According to r2SCAN, Sr3Pd2Ga3 (Cmcm) has an average volume per atom of 25 Å^3/atom.

At the r2SCAN level, ScMgPt$_{2}$ (Fm$\bar{3}$m) shows an average volume per atom of 17 Å^3/atom.

At the r²SCAN+rVV10 level, BaCaAuTe$_{3}$ (Cmcm) shows an average volume per atom of 32 Å^3/atom.

At the r2SCAN level, NbSi (Pnma) shows an average volume per atom of 15 Å^3/atom.

According to r2SCAN, TiRhIrGe (I$\bar{4}$m2) has an average volume per atom of 14 Å^3/atom.

At the r2SCAN level, Pd12Ag3Al (P4/mmm) shows an average volume per atom of 15 Å^3/atom.

At the r²SCAN+rVV10 level, C6H4BrNO (P21/c) shows an average volume per atom of 12 Å^3/atom. Measurements on it find a volume of 12.52 Å³/atom (290 K, diffraction).

According to r2SCAN, ordered BaGa$_{0.25}$Al$_{0.75}$ (Pmm2) has an average volume per atom of 37 Å^3/atom.

At the r2SCAN level, BaZnAl2 (R3m) shows an average volume per atom of 26 Å^3/atom.

According to r²SCAN+rVV10, EuSn$_{3}$I$_{8}$ (R$\bar{3}$m) has an average volume per atom of 41 Å^3/atom.

At the r2SCAN level, TiFeGe$_{2}$ (P4/nmm) shows an average volume per atom of 15 Å^3/atom.

According to r²SCAN+U, CoTiTaO$_{6}$ (P4$_{2}$nm) has an average volume per atom of 10 Å^3/atom.

At the r²SCAN+rVV10 level, AgW$_{6}$Te$_{6}$ (C2/m) shows an average volume per atom of 25 Å^3/atom.

At the r2SCAN level, PtAuSb (C2/m) shows an average volume per atom of 20 Å^3/atom.

According to r2SCAN, La2Pd3AuSn4 (P-4m2) has an average volume per atom of 23 Å^3/atom.

At the r2SCAN level, W$_{2}$Be$_{17}$ (R$\bar{3}$m) shows an average volume per atom of 8 Å^3/atom.

According to r²SCAN+rVV10, PaOI$_{3}$ (C2/m) has an average volume per atom of 35 Å^3/atom.

At the r2SCAN level, ScHf$_{2}$Si$_{2}$ (P4/mbm) shows an average volume per atom of 18 Å^3/atom.

At the r2SCAN level, LuAl(BO$_{3}$)$_{2}$ (R$\bar{3}$) shows an average volume per atom of 9 Å^3/atom.

At the r2SCAN level, CrFeB$_{2}$ (Amm2) shows an average volume per atom of 8 Å^3/atom.

According to r2SCAN, YNiHf2N4 (Cmcm) has an average volume per atom of 12 Å^3/atom.

According to r2SCAN, Rh2VGe (Cmcm) has an average volume per atom of 14 Å^3/atom.

According to r²SCAN+U, Sr3MnNb2O9 (P-3m1) has an average volume per atom of 13 Å^3/atom.

At the r2SCAN level, Y3Zn2 (P4/mbm) shows an average volume per atom of 25 Å^3/atom.

At the r2SCAN level, La2PdSn3 (Pmm2) shows an average volume per atom of 28 Å^3/atom.

According to r2SCAN, CrNi$_{14}$Cu (P4/mmm) has an average volume per atom of 11 Å^3/atom.

According to r2SCAN, ZrZn22 (Fd-3m) has an average volume per atom of 15 Å^3/atom. Measurements on ZrZn22 (Fd-3m) find a volume of 15.24 Å³/atom (diffraction).

At the r²SCAN+rVV10 level, SrTeSe$_{3}$ (Pnma) shows an average volume per atom of 27 Å^3/atom.

At the r2SCAN level, Ti$_{2}$Te (Pnnm) shows an average volume per atom of 19 Å^3/atom.

According to r2SCAN, Au$_{6}$In$_{2}$Sn (C2/m) has an average volume per atom of 20 Å^3/atom.

According to r2SCAN, IrPtSn$_{4}$ (P4/mmm) has an average volume per atom of 22 Å^3/atom.

At the r²SCAN+rVV10 level, C$_{14}$H$_{11}$NO$_{3}$ (P2$_{1}$) shows an average volume per atom of 10 Å^3/atom.